## MoRuSi (space group F-43m)
PET-OMAD-S (machine-learned potential) results
remark: without LO-TO splitting
highest-frequency Γ mode without LO–TO splitting: 309 cm^-1

## rhombohedral LaAlO3, at a pressure of 1.5 GPa
PBEsol results
relative volume change: -0.749 %

## CaSi2 (space group I4/mmm, no. 139)
rev-vdW-DF2 results
E_f: 0.01 eV/atom
measured: CaSi2 (6-layer polytype, R-3m): formation enthalpy = -113.4 kJ/mol (powder, 298 K, Knudsen effusion mass spectrometry and microbalance)

## TiSiC2 (space group R3m, no. 160)
PET-OMat-S (machine-learned potential) results
volume: 11.9 Å³/atom

## Cr3Si-type Nb3Si
SCAN results
average DOS within approximately ±0.2 eV of the Fermi level: 1.175 states/eV per atom

## Ta (space group Im-3m, no. 229)
r2SCAN results
volume: 18.1 Å³/atom
measured: volume = 18.06 Å³/atom (diffraction)

## LiTiSe2 (space group P-3m1, no. 164), in the unit cell of LiTiS2
PBEsol results
remark: doubtful
electron-phonon resistivity at 300 K: 58.1 μΩ cm

## B2AsSb (space group R3m)
PBEsol results
volume: 15.8 Å³/atom

## cubic Nb3Sn, ε_biax = +1% in the (001) plane
PBEsol results
remark: doubtful
strain energy per atom: -0.234 meV/atom

## Hg4Te3Se (space group P-43m, no. 215)
PBE results
E_f: -0.15 eV/atom

## MgGeN2 (space group R3m, no. 160), ε_biax = -2.4% in the (0001) plane
PBE results
volume: 11.9 Å³/atom

## Ti2CSn MAX phase, -2% [0001] uniaxial strain
r2SCAN results
average DOS within approximately ±0.2 eV of the Fermi level: 0.420 states/eV per atom
strain energy per atom: 4.820 meV/atom
uniaxial stress σ (positive in tension): -5.239 GPa

## wurtzite ZnSe, at a pressure of 0.5 GPa
HSE06@PBE results
calculated smallest valence-to-conduction band gap at the same k-point: 2.464 eV
measured: ZnSe (wurtzite, P63mc) at ambient pressure: band gap = 2.8 eV (300 K, direct)

## HfWN (space group P3m1, no. 156)
PBEsol results
bulk modulus B_0: 263 GPa

## hexagonal close-packed Mg, ε_biax = +1% in the (0001) plane
PBEsol results
ρλ figure of merit for c-axis transport: 8.949 10⁻¹⁶ Ω m²
strain energy per atom: 1.221 meV/atom
average in-plane stress (σ_xx + σ_yy)/2 (tensile > 0): 0.798 GPa

## CoAl3 (space group P4/mmm, no. 123)
LDA results
softest optical mode frequency at q = 0 (negative if unstable): 95.71 cm^-1

## HfSiC2 (space group P3m1, no. 156), at a pressure of 2 GPa
PBEsol results
lattice parameter a: 3.345 Å
c: 5.290 Å
ρ: 7.471 g/cm3
average nearest-neighbor distance: 1.938 Å
minimum first-shell distance around C: 1.846 Å
longest C–neighbour distance in the first coordination sphere: 2.216 Å

## wurtzite CdSe (space group P63mc)
HSE06 results
calculated smallest valence-to-conduction band gap at the same k-point: 1.310 eV
measured: band gap = 1.7 eV (bulk)

## WVC (space group I-4m2, no. 119)
r2SCAN results
softest optical mode frequency at q = 0 (negative if unstable): 117.8 cm^-1

## NaAsCO (space group R3m, no. 160)
PBEsol results
reciprocal of the direction-averaged inverse hole effective mass: 1.439 m0

## NbWC (space group P4/nmm, no. 129)
r2SCAN results
average DOS within approximately ±0.2 eV of the Fermi level: 0.445 states/eV per atom

## CaZn2P2 (space group P-3m1, no. 164)
PBEsol results
remark: without LO-TO splitting
highest-frequency Γ mode without LO–TO splitting: 298 cm^-1

## rock-salt LaS (space group Fm-3m), -1.6% biaxial strain in the (001) plane
r2SCAN results
product of resistivity and electron mean free path in the ab plane: 10.97 10⁻¹⁶ Ω m²
ρλ figure of merit for c-axis transport: 11.64 10⁻¹⁶ Ω m²
strain energy per atom: 9.650 meV/atom
average in-plane stress (σ_xx + σ_yy)/2 (tensile > 0): -3.952 GPa

## B11 ZrAg
r2SCAN results
average DOS within approximately ±0.2 eV of the Fermi level: 0.540 states/eV per atom
average Fermi velocity: 5.072 10⁵ m/s